First-principles data

formula & symmetry & system & functional & remark & result & experiment \\
\hline
Co2FeSb & No. 139 & - & SevenNet-l3i5 (machine-learned potential) & - & bulk elastic modulus 161 GPa & - \\
PbB2O3F2 & No. 157 & - & rVV10 & - & theoretical band gap Eg 5.10 eV & - \\
ZrHf2S2Se2Te2 & No. 12 & - & r2SCAN+D3(BJ) & - & average distance between Hf and its 6 nearest neighbours 2.647 Å; average distance between Zr and its 6 nearest neighbours 2.820 Å & - \\
Ta3Cr & P4/mmm & - & DFT (r2SCAN) & without LO-TO splitting & highest-frequency Γ mode without LO–TO splitting 210 cm^-1 & - \\
Al2C & No. 164 & - & BEEF-vdW & - & theoretical band gap Eg 0.00 eV & - \\
ordered Mg0.4Zn0.6Se0.8Te0.2 & No. 44 & at 2 GPa & DFT-PBEsol & without LO-TO splitting & highest-frequency Γ mode without LO–TO splitting 341 cm^-1 & - \\
InLiCs2F6 & No. 164 & - & PET-MAD-S 1.6 (machine-learned potential) & - & bulk elastic modulus 26 GPa & - \\
Mg2SiSe4 & No. 227 & at 1.5 GPa & hybrid DFT (HSE06) & - & average volume per atom 21.6 A^3/atom & - \\
Bi2BaO4 & No. 166 & - & rVV10 & without LO-TO splitting & highest-frequency Γ mode without LO–TO splitting 633 cm^-1 & - \\
Pd2Mo & No. 139 & - & SCAN & - & DOS within ~0.2 eV of EF 0.820 states/eV per atom; average vF 2.036 10⁵ m/s & - \\
Al3AgBa & No. 107 & on the lattice of BaAgGa3 & hybrid DFT (HSE06) & - & theoretical band gap Eg 0.00 eV & - \\
ordered CaS0.25Se0.75 & No. 65 & -2.4% biaxial strain in the (001) plane & LMBJ & - & theoretical direct gap Eg,dir 2.806 eV & - \\
Al2BAs3 & No. 156 & at 4.5 GPa & DFT-PBEsol & - & lowest Γ-point phonon frequency excluding acoustic modes (imaginary reported as negative) 54.51 cm^-1; direction-averaged lattice contribution to the thermal conductivity at 300 K 30.30 W/m·K; κL perpendicular to c at 300 K 33.94 W/m·K; lattice thermal conductivity (κxx + κyy + κzz)/3 at 300 K with one isotope per element 30.50 W/m·K & - \\
GaMnSi & No. 139 & +1% biaxial strain in the (001) plane & HISS & - & DOS within ~0.2 eV of EF 0.164 states/eV per atom; energy difference ΔE with respect to the unstrained lattice 2.994 meV/atom; average of the two in-plane principal stresses (tension taken as positive) 3.667 GPa & - \\
PtPd2Nb & No. 123 & - & hybrid DFT (HSE06) & - & lowest Γ-point phonon frequency excluding acoustic modes (imaginary reported as negative) 112.7 cm^-1 & - \\
dolomite-type BaB2SnO6 & - & -0.5% biaxial strain in the (0001) plane & r2SCAN+SOC & - & average volume per atom 12.9 A^3/atom & - \\
Zn2PN3 & Cmc21 & +2% biaxial strain in the (010) plane & DFT (r2SCAN) & - & average volume per atom 10.7 A^3/atom & - \\
Al2PSbO8 & Cmmm & - & DFT-PBEsol & - & lowest Γ-point phonon frequency excluding acoustic modes (imaginary reported as negative) 165.7 cm^-1; average high-frequency dielectric constant 3.874; n∞ (orientational average) 1.968 & - \\
sodium cadmium orthophosphate (NaCdPO4) & No. 82 & -1.5% biaxial strain in the (100) plane & MACE-MPA-0 (machine-learned potential) & - & average volume per atom 15.8 A^3/atom & unstrained NaCdPO4 (Pna21): volume 12.71 Å³/atom (diffraction) \\
MgCaSe2 & No. 123 & - & vdW-DF-C09 & - & average electron effective mass 0.27 mₑ & - \\
AlNaSTe & No. 24 & - & TASK & - & orientationally averaged effective hole mass (harmonic average) 1.507 mₑ & - \\
Bi2Si2O7 & No. 12 & at 12 GPa & DSH & - & theoretical direct gap Eg,dir 4.974 eV & - \\
BiSAt & No. 11 & - & HSE06+D3(BJ) & - & average electron effective mass 0.20 mₑ & - \\
Mg2SiSeS3 & No. 1 & - & DFT (r2SCAN) & - & mass density 2.584 g/cm^3; mean nearest-neighbour distance 2.249 Å; a-axis lattice constant 5.376 Å; b lattice parameter 5.452 Å; lattice parameter c 6.671 Å; mean distance between the magnesium site and the 4 closest atoms 2.492 Å & - \\
PdTa2 & No. 129 & at 2 GPa & hybrid DFT (HSE06) & - & lowest Γ-point phonon frequency excluding acoustic modes (imaginary reported as negative) 84.48 cm^-1 & - \\
Pd2ScLi & No. 123 & - & DFT-PBEsol & - & mass density 7.264 g/cm^3; mean nearest-neighbour distance 2.723 Å; average distance between Sc and its 8 nearest neighbours 2.723 Å; average distance between Li and its 8 nearest neighbours 2.723 Å & - \\
AlNiPt2 & No. 123 & - & DFT-PBEsol & - & average volume per atom 13.3 A^3/atom & - \\
VZrC & No. 122 & - & mBEEF & doubtful: it includes the strain energy of another functional's geometry & ΔEf -0.43 eV atom⁻¹ & - \\
NiHfZrSi3 & No. 38 & on the lattice of ZrTiNiSi3 & hybrid DFT (HSE06) & - & DOS within ~0.2 eV of EF 0.450 states/eV per atom & - \\
In5P2As2Sb & Cm & -0.8% uniaxial strain along [100] & GFN1-xTB (tight binding) & - & average volume per atom 28.3 A^3/atom & - \\
BaKP & No. 216 & - & hybrid DFT (HSE06) & - & theoretical band gap Eg 1.79 eV & - \\
MgHg2Zn3Te6 & P3m1 & - & DFT (r2SCAN) & - & lowest Γ-point phonon frequency excluding acoustic modes (imaginary reported as negative) 16.88 cm^-1 & - \\